Al₇Te₁₀ (R32)
functional: PBEsol
cell parameter a: 14.39 Å
cell parameter along the c axis: 17.87 Å
lab value: a = 14.395, c = 17.932 Å (crystal structure determination)

Pb₂Sn₄S₃Se₃ (Pm), P substituting for Se (site 1 of 3), 1 in 6
functional: PBEsol
cell parameter a: 7.166 Å
b-axis lattice constant: 4.102 Å
cell parameter along the c axis: 10.25 Å
mean dopant-site bond length (CN = 6): 2.846 Å
ΔV_atom/V_atom: -1.905 %

Ta₂O₅ (Cmmm), N substituting for O (site 3 of 3), 20% N
functional: LDA
cell parameter a: 3.778 Å
b-axis lattice constant: 13.15 Å
cell parameter along the c axis: 3.855 Å
mean dopant-site bond length (CN = 2): 1.908 Å
ΔV_atom/V_atom: 1.951 %

Cd₂HgSeTe₂ (P3m1)
functional: PBEsol
cell parameter a: 4.513 Å
cell parameter along the c axis: 11.02 Å
ρ: 6.487 g/cm^3
average nearest-neighbor distance: 2.729 Å
minimum interatomic distance: 2.640 Å

ZrHfO4 (P21/m), In substituting for Zr, 1 in 4
functional: PBEsol
cell parameter a: 5.812 Å
b-axis lattice constant: 3.452 Å
cell parameter along the c axis: 7.409 Å
mean dopant-site bond length (CN = 7): 2.219 Å
ΔV_atom/V_atom: 1.205 %

Zr₃Ga₂ (P4/mbm)
functional: PBEsol
cell parameter a: 7.266 Å
cell parameter along the c axis: 3.667 Å
ρ: 7.087 g/cm^3
average nearest-neighbor distance: 2.689 Å
minimum interatomic distance: 2.525 Å
lab value: a = 7.349, c = 3.692 Å (diffraction)

NbMoB4 (Pmmm), O substituting for B (site 1 of 2), 1 in 16
functional: PBEsol
cell parameter a: 3.085 Å
b-axis lattice constant: 3.216 Å
cell parameter along the c axis: 5.452 Å
mean dopant-site bond length (CN = 3): 1.988 Å
ΔV_atom/V_atom: 1.685 %

In₂Ga₂SSe₃ (P3m1), Sn substituting for Ga (next to 1 Ga and 3 Se), 1 in 8
functional: PBE+D3(BJ)
cell parameter a: 3.881 Å
cell parameter along the c axis: 16.24 Å
mean dopant-site bond length (CN = 4): 2.668 Å
ΔV_atom/V_atom: 0.798 %